First-principles data

When YLuAsBi in R3m is calculated with PET-OMAD-S (machine-learned potential), the volume is 26.3 Å3/atom.
We ran revPBE on BiMg2SbN4 in I-4m2 and found that its volume is 13.3 Å3/atom.
We ran GGA-PBE on CrNbC2 in P-6m2 and found that its volume is 10.0 Å3/atom.
We ran SevenNet-l3i5 (machine-learned potential) on Ga3AlAg4O8 in R-3m and found that its volume is 12.2 Å3/atom.
When Mn2PdNi in I4/mmm is calculated with GGA-PBEsol (remark: not the ground state), the volume is 13.2 Å3/atom.
When CdPt6Li in P4/mmm is calculated with PET-OMat-S (machine-learned potential), the volume is 15.5 Å3/atom.
We ran GGA-PBEsol on L12 NiFe3 in Pm-3m and found that its volume is 10.7 Å3/atom.
When cubic SnBaO3 in Pm-3m is calculated with LAK, the volume is 14.5 Å3/atom. When it is measured, the volume is 13.87 Å³/atom (diffraction).
When Cd2CaC3N6 in C2/m is calculated with r²SCAN, the volume is 13.7 Å3/atom.
We ran GGA-PBE on HfCo2Si2 in I4/mmm and found that its volume is 13.3 Å3/atom.
When Ga2InP2As in Imm2 is calculated with GFN1-xTB (tight binding), the volume is 23.6 Å3/atom.
When W3Si4Ge2 in Fmm2 is calculated with SevenNet-l3i5 (machine-learned potential), the volume is 14.3 Å3/atom.
We ran GGA-PBEsol on rutile-type IrO2 and found that its volume is 10.5 Å3/atom. When IrO2 (P42/mnm) is measured, the volume is 10.68 Å³/atom (diffraction).
We ran GFN1-xTB (tight binding) on ordered Sn0.125Si0.375Ge0.5 in I-42m and found that its volume is 24.0 Å3/atom.
We ran PET-OMAD-S (machine-learned potential) on Zr2CSn MAX phase and found that its volume is 17.6 Å3/atom.
We ran GGA-PBEsol on ordered Al0.75Ga0.25N in Pm-3m and found that its volume is 8.6 Å3/atom.
When Hf2Ta3C5 in Cm is calculated with GGA-PBEsol, the volume is 11.9 Å3/atom.
We ran SCAN on fluorite-type BaF2 and found that its volume is 19.6 Å3/atom. In the lab, it shows a volume of 19.86 Å³/atom (diffraction).
When TiZrO4 in I41/a is calculated with GGA-PBEsol, the volume is 10.6 Å3/atom.
We ran MACE-MPA-0+D3(BJ) (machine-learned potential) on Ga2InSbAs2 in P3m1 and found that its volume is 26.8 Å3/atom.
We ran GGA-PBEsol on NiBe3 in I4/mmm and found that its volume is 8.4 Å3/atom.
We ran GGA-PBE on Zr2BC in R-3m and found that its volume is 13.8 Å3/atom.
When ZnMgSSe in P3m1 is calculated with PET-MAD-S 1.6 (machine-learned potential), the volume is 22.8 Å3/atom.
We ran r2SCAN+rVV10 on Cu2Ni in Fm-3m and found that its volume is 13.0 Å3/atom.
When Sr3P4 in Fdd2 is calculated with PET-OMat-S (machine-learned potential), the volume is 26.4 Å3/atom. Experiment gives Sr3P4 (Fdd2) a volume of 25.90 Å³/atom (diffraction).
When Ti6CN5 in C2/m is calculated with PET-OMat-S (machine-learned potential), the volume is 9.7 Å3/atom.
We ran PET-MAD-S 1.6 (machine-learned potential) on antiperovskite TlY3C and found that its volume is 23.6 Å3/atom.
When In2TeSe in Cm is calculated with PBE+D3(BJ), the volume is 32.3 Å3/atom.
When L10 PtFe is calculated with MEAM (force field), the volume is 13.3 Å3/atom. Experimentally, it has a volume of 13.80 Å³/atom (diffraction).
We ran PET-OMAD-S (machine-learned potential) on ordered Sc0.6Ga0.4N in C2/m and found that its volume is 10.5 Å3/atom.
We ran r²SCAN on IrLaP in I4_1md and found that its volume is 20.7 Å3/atom.
When Au2Pt3Ag in C2 is calculated with GGA-PBEsol, the volume is 15.9 Å3/atom.